Computed values

| formula | space group | system | functional | remark | result | measured |
|---|---|---|---|---|---|---|
| Y₁₀CdAg | Pmmm | - | PET-MAD-S 1.6 (machine-learned potential) | - | volume 30.6 Å³/atom | - |
| WS₂ | P6̄m2 | under biaxial strain of -0.75% in the (0001) plane | HSE06+D3 | - | a 3.120 Å; lattice constant c 19.44 Å; density 7.540 g/cc; mean distance to the closest neighbouring atom 2.386 Å; shortest bond length from W to its first coordination sphere 2.386 Å; largest W–ligand distance in the first coordination shell 2.386 Å | unstrained WS2 (2H, P63/mmc): density = 7.75 g/cm³ |
| C₁₄H₂₄Sn₂ | C2/m | - | r2SCAN+D3(BJ) | - | volume 10.6 Å³/atom | - |
| CoPtRu2Al4 | P4mm | - | HSE | - | density of states N(E) averaged over approximately E_F ± 0.2 eV 0.264 states/eV per atom | - |
| CaAg₆Ge₂ | P4/mmm | with the lattice vectors of CaAg₆Sn₂ | r2SCAN-L | - | density of states N(E) averaged over approximately E_F ± 0.2 eV 0.300 states/eV per atom | - |
| A-type Y₂O₃ | - | - | GGA-PBEsol | - | density 5.659 g/cc; mean distance to the closest neighbouring atom 2.257 Å; a 3.637 Å; lattice constant c 5.785 Å; average nearest-neighbor distance at the 7-coordinate Y site 2.356 Å | Y2O3 (Ia-3): density = 5.01 g/cm³ (298 K) |
| CaLaY₂Te₄ | Imma | ordered Imma structure with 62% unlike-atom pairs | r²SCAN | - | volume 31.3 Å³/atom | - |
| m-ZrO₂ | - | -1.5% [001] uniaxial strain | GGA-PBEsol | doubtful | m_h* (harmonic average over directions) 3.191 m0 | - |
| C₁₀H₁₂N₂O₈S₂ | P1̄ | under 1.5 GPa | r2SCAN+D3(BJ) | - | a 6.745 Å; unit cell dimension b 6.542 Å; lattice constant c 7.726 Å; density 1.830 g/cc; mean distance to the closest neighbouring atom 1.183 Å; shortest bond length from H to its first coordination sphere 1.036 Å | - |
| C₁₀H₆Se₂ | P1̄ | under 0.5 GPa | rVV10 | - | CBM effective mass 1.26 m0 | - |
| C₂Br₆Se | P2₁/m | under 3 GPa | B3LYP | - | theoretical energy gap 1.87 eV | - |
| C₁₁H₁₇NO₃ | P1 | - | HISS | doubtful | m_h* (harmonic average over directions) 7.566 m0 | - |
| Cd2PtSSe2 | P-3m1 | - | PET-OMAD-S (machine-learned potential) | - | elastic stiffness coefficient c44 26.13 GPa; Poisson's ratio (Hill) 0.346; longitudinal acoustic velocity (polycrystalline average) 3.727 km/s; transverse sound velocity v_t of the polycrystalline aggregate 1.810 km/s; Debye temperature Θ_D from the average sound velocity 223.2 K | - |
| LiSc₄Ru₂ | R3̄m | - | HSE | - | volume 18.9 Å³/atom | - |
| MnSb₄Se₇ | C2/m | two-up, one-down spin sequence | GGA-PBEsol | - | total magnetic moment per atom 0.14 μ_B/atom | - |
| MnSO₄ | Cmcm | - | HSE | - | total magnetic moment per atom 0.83 μ_B/atom | - |
| Cd2Zn4SeTe5 | P3m1 | - | Stillinger-Weber (force field) | - | lowest optical phonon frequency at Γ (imaginary shown as negative) 28.10 cm-1 | - |
| NaAgC₂ | P4₂/mmc | - | TASK | - | CBM effective mass 0.30 m0 | - |
| C₈H₄N₂S₂ | P2₁/c | - | HSE06+D3 | - | volume 12.1 Å³/atom | volume = 11.69 Å³/atom (153 K, diffraction) |
| PbSi5Ge6 | C222 | - | PET-OMat-S (machine-learned potential) | - | volume 23.4 Å³/atom | - |
| MoPt2Se5Te | Cm | +1.5% uniaxial strain along [010], other dimensions held | LDA | doubtful: the gap is so narrow that the bands may be crossed or inverted | theoretical energy gap 0.07 eV | - |
| Ba₂LuScAu₂Te₆ | C2/m | - | GGA-PBEsol | - | heat of formation -1.16 eV per atom | - |
| Sr₄Zn₃Ga | Pmm2 | - | HISS | - | theoretical energy gap 0.00 eV | - |
| MgAgZn2Te4 | Ama2 | - | HSEsol | - | theoretical energy gap 0.00 eV | - |
| TiPtSi | P6̄2m | - | PET-OMat-S (machine-learned potential) | - | Debye temperature Θ_D from the average sound velocity 377.1 K | - |
| Co4Pt3Mn2 | C2/m | -3.6% biaxial strain in the (001) plane, other dimensions held | GGA-PBEsol | doubtful | mean distance to the closest neighbouring atom 2.426 Å; shortest bond length from Pt to its first coordination sphere 2.491 Å; largest Pt–ligand distance in the first coordination shell 2.737 Å | - |
| MgGa₂Se₄ | R3m | - | optB88-vdW | - | volume 24.1 Å³/atom | - |
| β-Be₃N₂ | - | under biaxial strain of +1.5% in the (0001) plane | rMS-RPBEl | - | volume 7.1 Å³/atom | unstrained Be3N2 (Ia-3): volume = 6.75 Å³/atom (diffraction) |
| VTiNbS₆ | Cm | - | rev-vdW-DF2 | - | volume 18.4 Å³/atom | - |
| YSb | P4/mmm | - | GGA-PBEsol | doubtful | heat of formation -0.88 eV per atom | YSb (NaCl type, Fm-3m): formation enthalpy = -53 kcal/mol |
| Co₂Pt₃Ni₃ | Pm | - | HSE | - | theoretical energy gap 0.00 eV | - |
| TiMo₃Se₇Te | P3m1 | - | r2SCAN+D3(BJ) | - | theoretical energy gap 0.00 eV | - |